Calculated properties

## Mg2GeO4 [Fd-3m]
PBEsol results
ΔE_f: -2.40 eV atom⁻¹

## CuPtAl2 [Cmmm], on the lattice of IrPtAl2
r2SCAN results
density of electronic states g(E) within roughly 0.2 eV on either side of the Fermi level: 0.255 states/eV per atom
Fermi-surface average of v_F: 8.716 10⁵ m/s
isotropically averaged Drude plasma energy: 6.763 eV
direction-averaged ρλ: 11.12 10⁻¹⁶ Ω m²

## La3C2 [P-3m1]
rev-vdW-DF2 results
cell volume per atom: 24.8 Å³/atom

## BaMgHg2Al2 [P-3m1]
HSE06 results
remark: without LO-TO splitting
highest-frequency Γ mode without LO–TO splitting: 241 cm-1

## TiRe3S5Te3 [P3m1]
r2SCAN+D3(BJ) results
lowest zone-centre optic mode frequency (negative when imaginary): 15.96 cm-1

## K [Im-3m], -2% biaxial strain in the (001) plane
PBEsol results
cell volume per atom: 70.3 Å³/atom
expt.: unstrained K (Im-3m): volume = 72.23 Å³/atom (78 K, diffraction)

## NaLuPoTe [P3m1], 3 + 3 superlattice
r2SCAN results
calculated bandgap energy: 1.20 eV

## HfSnSSe3 [P3m1], at 4 GPa
r2SCAN+D3(BJ) results
cell volume per atom: 22.6 Å³/atom